First-principles data

Tb$_4$CdO$_4$Cl$_6$ [#164] was studied in vdW-DF-cx (remark: 4f moments left out), where its magnetic moment equals 0.00 μB per atom.
Within DFT-r2SCAN, LiTeF$_5$ [#79] is found to have an atomic volume of 15.7 Å³ per atom.
Pb$_2$(CN$_2$)S [#166] was studied in r2SCAN+rVV10 (remark: without LO-TO splitting), where its highest optical phonon frequency at Γ equals 1986 cm-1.
K$_2$Pb(CO$_3$)$_2$ [#166] was studied in DFT-r2SCAN, where its crystallographic density D$_x$ equals 4.05 g/cc, its energy relative to competing phases equals 18 meV atom⁻¹ and its atomisation energy per atom equals 5.06 eV per atom.
RbYBr$_4$ [#36] was studied in DFT-r2SCAN, where its magnetic moment equals 0.00 μB per atom.
Within r2SCAN+rVV10, NaCl-type potassium bromide is found to have an atomic volume of 35.0 Å³ per atom. In experiments on KBr (Fm-3m), the volume is 35.69 Å³/atom (diffraction).
La$_4$MgO$_6$Te [#123] was studied in DFT-r2SCAN, where its crystallographic density D$_x$ equals 6.22 g/cc, its energy relative to competing phases equals 81 meV atom⁻¹ and its atomisation energy per atom equals 6.39 eV per atom.
La$_4$BC$_5$ [#65] was studied in DFT-r2SCAN, where its crystallographic density D$_x$ equals 6.07 g/cc, its atomisation energy per atom equals 6.34 eV per atom and its total DOS at the Fermi energy equals 0.26 per eV per atom.
marcasite-type ruthenium diantimonide [#58] was studied in DFT-r2SCAN, where its magnetic moment equals 0.00 μB per atom.
Na7P5O16 [C2/c] was studied in r2SCAN+rVV10, where its magnetic moment equals 0.00 μB per atom.
Sr$_2$(BH$_4$)I$_3$ [#156] was studied in DFT-r2SCAN, where its enthalpy of formation equals -1.08 eV per atom.
LiRhH$_2$ [#123] was studied in DFT-r2SCAN, where its crystallographic density D$_x$ equals 5.62 g/cc, its energy relative to competing phases equals 77 meV atom⁻¹, its atomisation energy per atom equals 3.24 eV per atom and its total DOS at the Fermi energy equals 0.22 per eV per atom.
LiY$_2$Si$_2$ [#127] was studied in DFT-r2SCAN, where its enthalpy of formation equals -0.71 eV per atom.
Within phonons alone in r2SCAN, at 300 K, rock-salt thorium monophosphide is found to have an electron MFP at 300 K from r²SCAN of 8.6 nm.
Within DFT-HSE06, MgHF [#12] (remark: without LO-TO splitting) is found to have a highest optical phonon frequency at Γ of 1247 cm-1.
AgScTe$_2$ [#164] was studied in r2SCAN+rVV10, where its crystallographic density D$_x$ equals 6.48 g/cc and its atomisation energy per atom equals 4.00 eV per atom.